First-principles data

LAK run on Hg3Bi2S2Cl8 (C2/m, no. 12) finished: formation energy = -0.9 eV atom⁻¹
r²SCANh run on alpha-Sr3(PO4)2 (R-3m) finished: formation energy = -3.2 eV atom⁻¹ [measured: formation enthalpy -985.4 kcal/mol (298 K)]
r²SCAN+D4 run on D024 ZrPd3 (P63/mmc) finished: formation energy = -0.8 eV atom⁻¹ [measured: formation enthalpy -0.8747 eV/atom (powder, direct synthesis calorimetry)]
optB88-vdW run on cotunnite-type strontium hydride (Pnma, no. 62) finished: formation energy = -0.7 eV atom⁻¹ [measured: formation enthalpy -176.7 kJ/mol (orthorhombic, 298 K)]
r²SCAN0 run on bromellite (beryllium oxide) finished: formation energy = -3.0 eV atom⁻¹ [measured: formation enthalpy -609.4 kJ/mol, or -3.158 eV/atom (298 K)]
vdW-DF3-opt2 run on α-yttrium trialuminide finished: formation energy = -0.5 eV atom⁻¹ [measured: formation enthalpy -185.6 kJ/mol (Calvet calorimetry)]
RPA run on half-Heusler SnPtHf, geometry: r2SCAN (remark: from white Sn) finished: formation energy = -1.1 eV atom⁻¹
PET-OMATPES (a learned potential that was trained on r²SCAN), at its own relaxed structure and not DFT's run on L12 Pt3Cr finished: formation energy = -0.4 eV atom⁻¹
rVV10 run on Bi4Ge3O12 (I-43d) finished: formation energy = -1.6 eV atom⁻¹
RPBE run on Ag2CrO4 (Pnma) (remark: it relaxed far from the starting structure) finished: formation energy = -1.0 eV atom⁻¹ [measured: formation enthalpy -712.1 kJ/mol (298 K)]
SCAN run on A15 Nb3Al (Pm-3n) finished: formation energy = -0.2 eV atom⁻¹ [measured: formation enthalpy -77 kJ/mol (powder, 298 K, Knudsen effusion vapour pressure)]
RPA run on L12 Pt3Sc (Pm-3m, no. 221), geometry: r2SCAN finished: formation energy = -1.1 eV atom⁻¹ [measured: formation enthalpy -380 kJ/mol]
r²SCAN+D3 run on palladium cobaltate delafossite finished: formation energy = -1.1 eV atom⁻¹
vdW-DF3-opt2 run on Tl2Cu2SnS4 (Ibam) finished: formation energy = -0.4 eV atom⁻¹
rVV10 run on chalcopyrite manganese germanium diarsenide finished: formation energy = 0.1 eV atom⁻¹
r²SCAN0 run on barium nickel fluoride (Cmc2_1, no. 36) finished: formation energy = -3.6 eV atom⁻¹
revTPSS run on copper diphosphide (P2_1/c, no. 14) finished: formation energy = -0.1 eV atom⁻¹ [measured: formation enthalpy -29 kcal/mol (298 K)]
r2SCAN run on B2 ScRh (Pm-3m) finished: formation energy = -1.1 eV atom⁻¹ [measured: formation enthalpy -189 kJ/mol]
r2SCAN run on B2 AgSc (Pm-3m, no. 221) finished: formation energy = -0.3 eV atom⁻¹ [measured: formation enthalpy -52.5 kJ/mol]
B3LYP run on antifluorite Rb2O (Fm-3m) finished: formation energy = -1.0 eV atom⁻¹ [measured: formation enthalpy -82.9 kcal/mol (298 K)]
rev-vdW-DF2 run on Cd2Re2O7 (Fd-3m) finished: formation energy = -1.5 eV atom⁻¹
SCAN run on antimony sulfobromide (Pnma, no. 62) finished: formation energy = -0.5 eV atom⁻¹
r²SCAN-L run on rocksalt titanium nitride (Fm-3m, no. 225) finished: formation energy = -1.9 eV atom⁻¹ [measured: formation enthalpy -338.1 kJ/mol (298 K)]
HSE06+D3 run on ZrCuRbSe3 (Cmcm, no. 63) finished: formation energy = -1.3 eV atom⁻¹
optB88-vdW run on AlH3 (R-3c) finished: formation energy = -0.1 eV atom⁻¹ [measured: formation enthalpy -12 kJ/mol (298 K, calorimetry)]
optB86b-vdW run on antifluorite sodium selenide finished: formation energy = -1.1 eV atom⁻¹ [measured: formation enthalpy -341.4 kJ/mol, or -1.179 eV/atom (298 K)]
RPA run on alpha-lithium metaborate, geometry: r2SCAN finished: formation energy = -2.6 eV atom⁻¹ [measured: formation enthalpy -1032.2 kJ/mol (298.15 K)]
r²SCANh run on Fe4CaSb12 (Im-3, no. 204) finished: formation energy = 0.0 eV atom⁻¹
PBE run on BiSbTeSe2 (R3m, no. 160) finished: formation energy = -0.3 eV atom⁻¹
PBE0 run on pyrite cobalt disulfide finished: formation energy = -0.5 eV atom⁻¹ [measured: formation enthalpy -32.1 kcal/mol, or -0.464 eV/atom (cattierite, 298 K)]
PBE run on hexagonal tungsten carbide (P-6m2, no. 187) finished: formation energy = -0.1 eV atom⁻¹ [measured: formation enthalpy -41 kJ/mol (simple hexagonal metal sublattice, 298 K)]
r2SCAN run on AlHfAu2 (Fm-3m, no. 225) finished: formation energy = -0.5 eV atom⁻¹